Calculated properties

crystal & symmetry & system & method & result & measured \\
\hline
PbFCl-type lanthanum fluorosulfide & - & - & HSE06 & calculated smallest valence-to-conduction band separation at the same k-point 2.39 eV & optical gap = 3.0 eV (tetragonal, PbFCl type, diffuse reflectance) \\
lithium antimonate & No. 148 & - & derived from HSE06, and from the study of self-trapping (r2SCAN, with the carrier's self-interaction removed), with any spin-orbit correction & calculated band gap (including any spin-orbit correction) minus the self-trapped electron level depth 3.23 eV & - \\
Ni2PtSi4 & R-3m & - & r2SCAN & volume 13.6 Å³ per atom & - \\
RhAl31Sb8As24 & No. 160 & - & r2SCAN+rVV10 & largest atomic magnetic moment 0.74 μB; Js 0.00 T; energy of the lowest non-ferromagnetic order relative to the ferromagnetic state -13 meV per magnetic atom & - \\
(211) TaNb6Au surface & No. 200 & - & r2SCAN & surface energy γ 2.44 J/m² & - \\
Mg3Co3(AsO4)4 & No. 14 & - & r2SCAN+U & compression modulus 69 GPa & - \\
Zr3Hg & No. 223 & - & r2SCAN & calculated bandgap 0.00 eV & - \\
beryllium carbide & No. 225 & - & r2SCAN & volume 6.7 Å³ per atom & volume = 6.77 Å³/atom (diffraction) \\
indium vanadate & No. 63 & - & HSE06 & calculated bandgap 4.83 eV & - \\
ScMn2Al5 & No. 139 & - & r2SCAN & formation energy -0.39 eV per atom & - \\
Lu6WO12 & No. 148 & Nb at the Lu position (Nb_Lu) & the study of a defect in HSE06 (with r2SCAN's lattice and size correction) & EC − ED (HSE06) 0.12 eV; depth of the deepest CTL from the closest band edge (HSE06 hybrid functional) 1.18 eV & - \\
LiCaSb & No. 216 & - & HSE06 & calculated bandgap 1.27 eV & - \\
K2SnTe3 & No. 64 & - & r2SCAN+rVV10 & modulus of rigidity (G) 11 GPa; Young's modulus 27 GPa & - \\
Sr16LuSc15O40 & No. 8 & - & r2SCAN & magnetic moment 0.00 μB/atom & - \\
SrMg2Sb2 & No. 164 & start: r²SCAN & G₀W₀@r2SCAN & lowest direct Eg^QP (G0W0 from r2SCAN) 2.64 eV; energy difference between the lowest direct and fundamental quasiparticle gaps (G₀W₀, r²SCAN starting point) 0.70 eV & - \\
TiCrAs & P-62m & - & PBEsol & compression modulus 195 GPa & - \\
Mg2TiRh3 & No. 65 & - & r2SCAN & formation energy -0.76 eV per atom & - \\
Ca16Bi31ScO64 & No. 8 & - & HSE06 & bandgap calculated with spin–orbit coupling (SOC) 2.82 eV & - \\
Li3La4Bi8 & P-4m2 & - & r2SCAN+rVV10 & ρ 8.58 g cm⁻³; energy relative to the most stable decomposition products 40 meV atom⁻¹; cohesive energy 3.67 eV per atom; DOS(EF) 0.30 per eV per atom & - \\
(100) pentafluorophenylsilver surface & No. 63 & - & r2SCAN+rVV10 & ionisation energy 6.60 eV & - \\
(11-20) WSe7F48 surface & No. 148 & - & r2SCAN+rVV10 & surface energy γ 0.13 J/m² & - \\
ScCr(BO3)2 & No. 148 & - & r2SCAN+U & modulus of rigidity (G) 101 GPa; Young's modulus 257 GPa & - \\
TlV3O8 & No. 11 & - & G0W0 with spin-orbit coupling & calculated bandgap 3.44 eV & - \\
Mg2FeIr5B2 & P4/mbm & - & r2SCAN+rVV10 & formation energy -0.47 eV per atom & - \\